DFT results

Compound	Symmetry	System	experiment	Method	Result
MnRh2In	No. 123	-1% biaxial strain in the (001) plane	-	SevenNet-0 (machine-learned potential)	volume 16 Å³ per atom
Y2Ga2Sn2N	No. 139	-	-	PET-MAD-S 1.6 (machine-learned potential)	shear modulus (Hill average) 30.47 GPa; Young's modulus (Hill average) 78.45 GPa; elastic constant C11 98.93 GPa; elastic constant C12 63.25 GPa; elastic constant C13 20.65 GPa; elastic constant C33 146.4 GPa
Ti6C5Se	No. 12	-	-	DFT (PBEsol)	volume 11 Å³ per atom
ordered MgZn0.75Cd0.25LaIn	No. 215	-	-	r2SCAN+SOC	energy of formation -0.4 eV per atom
NiSeBr	No. 12	on the lattice of PdSeBr	-	HSE06 hybrid DFT	calculated smallest direct gap 2.195 eV
SrBi2TiO6	No. 146	at 6 GPa	-	HSE06 hybrid DFT	calculated band gap 4.0 eV
RbMnC3N3	No. 225	on the lattice of CsMnC3N3	-	DFT (PBEsol)	mean distance to the nearest neighbour 1.573 Å; mean distance from the Rb site to its 24 nearest neighbours 3.572 Å
Zn2TiO4 (dizinc titanate)	No. 91	-	volume 10.81 Å³/atom (diffraction)	SevenNet-l3i5 (machine-learned potential)	volume 11 Å³ per atom